We ran GGA-PBEsol on BaCaF4 [#166] (+1.5% (11-20) biaxial strain, out-of-plane dimension fixed) and found that its strain energy E_s is 3.379 meV per atom and its avg. in-plane stress (+ = tension) is 2.187 GPa.
We ran PBE+U on Sr3YVO6 [#15] and found that its volume per atom is 14.8 A^3/atom.
We ran PET-MAD-S 1.6 (machine-learned potential) on K4AgAuP2 [C2/m] (C2/m order with 33% unlike pairs) and found that its configurational energy relative to the ordered C2/m structure containing 100% unlike pairs is 3.052 meV per atom.
When InBNSb [P3m1] (+1.5% biaxial strain in the (11-20) plane) is calculated with GGA-PBEsol, the strain along the (11-20) plane normal is -0.877 %.
When a 2D slab of indium monosulfide is calculated with HSE06@PBE, the theoretical minimum direct band gap is 2.855 eV.
We ran r²SCAN on Sr2HfGeO6 [#225] and found that its ΔH_f is -3.08 eV per atom.
We ran PET-OMat-S (machine-learned potential) on Ni2CoPd [#123] (remark: without LO-TO splitting) and found that its highest phonon wavenumber at q = 0 (without LO–TO splitting) is 268 cm^-1.
We ran rev-vdW-DF2 on WSeTe [#156] ((0001) in-plane biaxial strain of -2.4%) and found that its theoretical minimum direct band gap is 0.628 eV.
When GaAl2N3 [#156] (+3% uniaxial deformation along [0001]) is calculated with HSE06@PBE, the theoretical E_g is 4.01 eV. Experiment gives GaAl2N3 (alloy, P63mc) a band gap of 4.87 eV (film, optical transmittance and reflectance).
When Zr2Nb3CN4 [#71] ((001) in-plane biaxial strain of -3%) is calculated with optB88-vdW (remark: doubtful: the k-mesh, or the interpolation on it, may be too coarse), the electronic DOS in a window of about ±0.2 eV centered on the Fermi energy is 0.381 states/eV per atom.
When CoRhPt2Cu2 [#25] is calculated with GGA-PBEsol, the volume per atom is 13.0 A^3/atom.
When TiTaO4 [#65] is calculated with HSE03, the magnetic moment per atom is 0.14 μ_B/atom.
We ran GGA-PBEsol on Hg2Cd2S3Se [#156] ((11-20) in-plane biaxial strain of -1.5%) and found that its volume per atom is 25.7 A^3/atom.
We ran DFT-LDA on aluminum nitride and found that its volume per atom is 10.2 A^3/atom. As measured, it has a volume of 10.43 Å³/atom (diffraction).
When GeSi3O8 [C2] (+1.6% biaxial strain in the (001) plane, other dimensions held) is calculated with rigid-ion Morse (force field), the strain energy E_s is 1.052 meV per atom and the avg. in-plane stress (+ = tension) is 0.698 GPa.
We ran GGA-PBE on ScAlN2 [P4/mmm] (+3% biaxial strain in the (100) plane, other dimensions held) (remark: without LO-TO splitting) and found that its highest phonon wavenumber at q = 0 (without LO–TO splitting) is 553 cm^-1.
We ran DFT-LDA on CoNi3Si8 [#12] (under uniaxial strain of +2% in the [010] direction, other dimensions fixed) and found that its theoretical E_g is 0.00 eV.
When wurtzite GaN [P63mc] (+2% uniaxial strain along [0001]) is calculated with Stillinger-Weber (force field), the volume per atom is 11.6 A^3/atom. Measurements on unstrained GaN (P63mc) find a volume of 11.52 Å³/atom (diffraction).
When ScPb2TaS6 [Fm-3m] is calculated with GGA-PBE (remark: doubtful: it includes the strain energy of another functional's geometry), the ΔH_f is -0.85 eV per atom.
When Rb2KNbO8 [#121] is calculated with GGA-PBEsol, the crystal density is 3.744 g cm⁻³, the nearest-neighbor distance averaged over all atoms is 1.849 Å, the lattice parameter a is 7.011 Å, the c is 7.777 Å and the average of the 8 shortest interatomic distances from the Nb site is 2.030 Å.
When SiSn [#160] (-1.5% (0001) biaxial strain, out-of-plane dimension fixed) is calculated with GGA-PBE, the electronic DOS in a window of about ±0.2 eV centered on the Fermi energy is 0.116 states/eV per atom and the avg. in-plane stress (+ = tension) is -1.963 GPa.
When LuSnAlC2 [#115] is calculated with GGA-PBE, the ΔH_f is 0.77 eV per atom.
We ran GGA-PBEsol on dititanium carbide [#227] and found that its electronic DOS in a window of about ±0.4 eV centered on the Fermi energy is 0.541 states/eV per atom.
We ran GGA-PBEsol on Ge2FeTaO6 [#123] and found that its electronic DOS in a window of about ±0.2 eV centered on the Fermi energy is 0.434 states/eV per atom, its spin polarization around the Fermi energy is -74.46 % and its largest on-site spin moment is 2.167 μB.